Computed values

Within MS2, ScGaN2 (space group #59) is found to have a volume of 10.5 Å³/atom.

Within MACE-MPA-0+D3(BJ) (machine-learned potential), rutile TiO2 (space group #136) is found to have a volume of 10.5 Å³/atom. Experimentally, TiO2 (P42/mnm) has a volume of 10.41 Å³/atom (diffraction).

Within LDA, In4AlP2Sb3 (space group R3m) (+0.75% biaxial strain in the (0001) plane) is found to have a volume of 29.3 Å³/atom.

Zn4S3O (space group #156) was studied in PBEsol, where its volume equals 17.2 Å³/atom.

rock-salt AlN was studied in LDA, where its volume equals 8.1 Å³/atom. Experiment gives AlN (P63mc) a volume of 10.43 Å³/atom (diffraction).

Within LDA, hexagonal LaCl3 is found to have a volume of 24.9 Å³/atom.

Within PET-MAD-S 1.6 (machine-learned potential), Pb2Cd2Se2TeS (space group #123) is found to have a volume of 27.1 Å³/atom.

Within PBEsol, Ba2NbTiO6 (space group #123) (+2% (110) biaxial strain) is found to have a volume of 13.5 Å³/atom.

HfTiSi2 (space group #47) was studied in PBE, where its volume equals 16.1 Å³/atom.

Within PBEsol, LiBr (space group #216) is found to have a volume of 24.5 Å³/atom. In experiments on LiBr (Fm-3m), the volume is 20.81 Å³/atom (diffraction).

Rh2NiCu (space group #8) (+0.75% strain applied along the [100] axis) was studied in LDA, where its volume equals 12.0 Å³/atom.

Within MACE-MPA-0 (machine-learned potential), Ti3VO6 (space group #146) (+2.25% strain applied along the [11-20] axis) is found to have a volume of 10.7 Å³/atom.